How well do first-principles methods describe cubic dinitrogen tetroxide (NO2) (Im-3)?

Volume
- calculated, PBE+D3: 14.5 Å³/atom
- experiment: 12.94 Å³/atom (100 K, diffraction)

Density
- calculated, PBE+D3: 1.76 g/cm³
- experiment: 1.979 g/cm³ (solid, 78 K)